When SrNiH₃ in Pm3̄m, no. 221 is calculated with r2SCAN meta-GGA, the volume per atom is 10 Å³/atom.
When MgBeTe2 in I-42d is calculated with HSE06 hybrid DFT, the formation enthalpy is -0.7 eV per atom.
When CeRuC2 in Cmcm is calculated with r2SCAN meta-GGA, the volume per atom is 13 Å³/atom.
When cubic perovskite CaNiH₃ is calculated with r2SCAN meta-GGA, the dω/dP of the highest-frequency Γ-point mode is 19.38 cm⁻¹ per GPa, the Gruneisen parameter of the highest-frequency Gamma-point phonon is 1.66, the smallest zone-centre mode Grüneisen parameter γi (ω > 50 cm⁻¹) is 0.66, the bulk modulus B under hydrostatic conditions is 101 GPa and the highest zone-centre vibrational wavenumber excluding the longitudinal-optical (LO) shift is 1183 1/cm.
When Zn3BeTe4 in P-43m (start: r²SCAN) is calculated with GW (G0W0@r²SCAN), the calculated Eg is 3.1 eV.
We ran HSE06 hybrid DFT on Cs₂LiYI₆ in Fm3̄m, no. 225 and found that its calculated Eg is 4.0 eV.
When Tl2BeSiTe4 in I-42m is calculated with r²SCAN+rVV10, the volume per atom is 29 Å³/atom.
We ran r2SCAN meta-GGA on Tl₃GaF₆ in Fm3̄m, no. 225 and found that its volume per atom is 18 Å³/atom.
We ran DFT (PBEsol) on MgSnF6 in Fm-3m and found that its ρ is 3.45 g cm⁻³.
We ran a fit to the RPA's screening (on r²SCAN's bands) on K2PbO3 in Cmc21 and found that its range-separation parameter μ is 1.28 Å⁻¹.
When rock-salt indium monotelluride is calculated with PBEsol, at 300 K with vibrations, the PBEsol volume at room temperature including vibrational effects is 29.77 Å³/atom. When it is measured, the volume is 29.22 Å³/atom (diffraction).
We ran r²SCAN+rVV10 on KMgAs in P6₃/mmc, no. 194 and found that its calculated smallest direct gap is 1.31 eV.
We ran r²SCAN+rVV10 on KSbS₂ in C2/c, no. 15 and found that its DOS effective mass of electrons mde is 1.44 m₀, its minimum directional electron effective mass is 0.41 m₀, its maximum directional electron effective mass is 4.87 m₀, its energy separation to the next conduction band at the CBM is 0.10 eV, its density of states effective mass of holes mdh is 0.89 m₀ and its minimum eigenvalue of the hole effective-mass tensor is 0.57 m₀.
When Hg3CdTe4 in P-43m is calculated with r²SCAN+rVV10, the formation enthalpy is -0.2 eV per atom.
When sodium antimony disulfide in R3̄m, no. 166 is calculated with r²SCAN+rVV10, the conduction-band effective mass is 0.29 m₀.
We ran r2SCAN meta-GGA on LuPt₂Si(3 0 1) in Pnma, no. 62 and found that its surface energy is 1.6 J/m².